{"formula": "Mg2TiGeO6", "sg": "R3", "xc": "MACE-MPA-0 (machine-learned potential)", "remark": "without LO-TO splitting", "highest zone-center phonon [cm-1]": 670}
{"formula": "hunchunite (Au2Pb)", "case": "-1.6% biaxial strain in the (001) plane", "xc": "PBEsol", "lowest optical phonon at the zone centre (negative if imaginary) [cm⁻¹]": -30.45}
{"formula": "wurtzite HgTe", "sg": "P63mc", "experiment": "HgTe (F-43m): volume = 33.70 Å³/atom (diffraction)", "xc": "PET-OMAD-S (machine-learned potential)", "volume [Å³/atom]": 35}
{"formula": "CdZnGe2O6", "sg": "R3", "xc": "PBEsol", "elastic constant C33 [GPa]": 201.7, "elastic constant C44 [GPa]": 25.39, "Poisson's ratio (Hill average)": 0.351, "longitudinal speed of sound in a polycrystal [km/s]": 5.876, "transverse speed of sound in a polycrystal [km/s]": 2.813, "elastic Debye temperature [K]": 427.6}
{"formula": "delta-TaN", "sg": "Fm-3m", "experiment": "TaN (P6/mmm): volume = 11.28 Å³/atom (diffraction)", "xc": "PBE", "volume [Å³/atom]": 11}
{"formula": "Mg3SeTe2", "sg": "P3m1", "xc": "r2SCAN+D4", "volume [Å³/atom]": 31}
{"formula": "InTe", "sg": "P63/mmc", "xc": "PBE", "density of states within about 0.2 eV of the Fermi level [states/eV per atom]": 0.361, "shear modulus (Hill average) [GPa]": 21.32, "Young's modulus (Hill average) [GPa]": 54.25, "Poisson's ratio (Hill average)": 0.273, "longitudinal speed of sound in a polycrystal [km/s]": 3.247, "transverse speed of sound in a polycrystal [km/s]": 1.815}
{"formula": "PbAlSiH", "sg": "P3m1", "xc": "rVV10", "volume [Å³/atom]": 20}